{"compound": "GaAlN2 (gallium aluminum nitride)", "space_group": "P3m1", "system": "(11-20) surface plane, 6.2 Å thick film", "method": "HSE06@PBE", "E_vac − E_VBM [eV]": 6.69}
{"compound": "vacancy-ordered double perovskite Rb2TiCl6", "space_group": "Fm-3m", "system": "(111) surface, 5.9 Å film", "method": "GGA-PBE", "E_vac − E_VBM [eV]": 6.77}
{"compound": "WHfTiVO8", "space_group": "P2", "method": "TPSS", "remark": "doubtful: it includes the strain energy of another functional's geometry", "ΔH_mix relative to WTi2VO8 (C222) and WHf2VO8 (C222) [meV/atom]": 4.202}
{"compound": "Sn3SiO8", "space_group": "Cmmm", "system": "substitutional Cl impurity at the O site (Cl_O) (next to 1 Si and 2 Sn), 1 of 16 replaced", "method": "GGA-PBEsol", "unit-cell edge length a [Å]": 7.022, "cell parameter along the b axis [Å]": 6.563, "cell parameter along the c axis [Å]": 6.213, "mean distance between the dopant and its 3 nearest neighbours [Å]": 2.395, "relative change in volume per atom [%]": 8.447}
{"compound": "ZrBeSi", "space_group": "Cmcm", "system": "neutral Be-on-Si antisite, under +0.75% of biaxial strain in the (10-10) plane (on the ordered crystal's own axes), 24-atom cell, from the pure elements", "method": "SCAN", "remark": "doubtful: it includes the strain energy of another functional's geometry", "defect formation enthalpy ΔHf [eV]": 1.36}
{"compound": "(10-10)-oriented hcp aluminum surface", "system": "9.8 Å thick film", "method": "PW91", "DOS within ~0.2 eV of EF [states/eV per atom]": 0.500}
{"compound": "BaSrNb2O6 (barium strontium niobium oxide)", "space_group": "P4/mmm", "method": "WC", "DOS within ~0.4 eV of EF [states/eV per atom]": 0.251}
{"compound": "MoSiC2", "space_group": "P63mc", "system": "(11-20) surface, 7.8 Å film", "method": "GGA-PBE", "γ_surf [J m⁻²]": 1.81}
{"compound": "sodium ferrite", "space_group": "R-3m", "method": "r²SCAN", "net spin moment [μB/atom]": 1.25}
{"compound": "HfTi5N6 (hafnium titanium nitride)", "space_group": "P-3m1", "method": "GGA-PBEsol", "unit-cell edge length a [Å]": 3.014, "cell parameter along the c axis [Å]": 14.73}
{"compound": "Fe2Se3O9", "space_group": "P63/m", "system": "neutral O interstitial, 28-atom cell", "method": "r²SCAN", "remark": "not the ground state", "maximum atomic displacement in the host lattice [Å]": 0.156}
{"compound": "Ag4Al3InTe8", "space_group": "C2", "method": "GGA-PBE", "heat of formation [eV/atom]": -0.34}
{"compound": "Al2InGaP3As", "space_group": "Cm", "method": "GGA-PBE", "unit-cell edge length a [Å]": 13.30, "cell parameter along the b axis [Å]": 4.013, "cell parameter along the c axis [Å]": 6.938}
{"compound": "(001)-oriented tellurium dioxide surface", "space_group": "P43212", "system": "5.6 Å thick film", "method": "HSE06", "calculated min. direct gap [eV]": 2.369, "experimental value": "bulk TeO2 (alpha-TeO2 (paratellurite), P41212): smallest direct gap = 3.79 eV (powder, diffuse reflectance spectroscopy)"}
{"compound": "alpha-tin monoxide", "system": "substitutional F impurity at the O site (F_O), 1 of 16 replaced", "method": "PBE+D3(BJ)", "energy of substitution [eV]": -0.13}
{"compound": "LiCd intermetallic", "space_group": "P4/mmm", "method": "LDA", "calculated VBM–CBM gap [eV]": 0.00}
{"compound": "(111)-oriented CaF2-type nickel disilicide surface", "system": "15.7 Å thick film", "method": "AM05", "workfunction [eV]": 4.56, "experimental value": "NiSi2 (Fm-3m): work function = 5.03 eV"}
{"compound": "MoIr intermetallic", "space_group": "R-3m", "system": "(10-10) surface plane, 3.9 Å thick film", "method": "GGA-PBEsol", "average nearest-neighbour interatomic distance [Å]": 2.569, "separation of the film's two opposite outermost atomic planes [Å]": 2.787, "minimum distance between any two atoms [Å]": 2.558}
{"compound": "In4Al3GaSe12 (indium aluminum gallium selenide)", "space_group": "R3", "system": "neutral Ga-on-In antisite defect (Ga_In) (site 2 of 4), 40-atom cell, μi = μi(pure element)", "method": "LDA", "remark": "doubtful: it includes the strain energy of another functional's geometry", "defect formation enthalpy ΔHf [eV]": 0.37}
{"compound": "Zr2VN3", "space_group": "P-3m1", "system": "(10-10) surface, 5.4 Å film", "method": "GGA-PBE", "remark": "doubtful", "calculated min. direct gap [eV]": 0.368}
{"compound": "In4GaSb5", "space_group": "Imm2", "method": "PET-MAD-S 1.6 (machine-learned potential)", "bulk modulus B [GPa]": 44}
{"compound": "(001)-oriented NaCl-type sodium bromide surface", "system": "14.8 Å thick film", "method": "GGA-PBEsol", "E_vac − E_VBM [eV]": 6.36}
{"compound": "VCrCl6 (vanadium chromium chloride)", "system": "2D slab", "method": "SevenNet-0 (machine-learned potential)", "highest Γ-point phonon frequency of the simulation cell [cm^-1]": 317.7}
{"compound": "KYS2", "space_group": "R-3m", "system": "(11-20) surface, 10.1 Å film", "method": "r²SCAN", "average nearest-neighbour interatomic distance [Å]": 2.788, "separation of the film's two opposite outermost atomic planes [Å]": 8.514, "minimum distance between any two atoms [Å]": 2.605}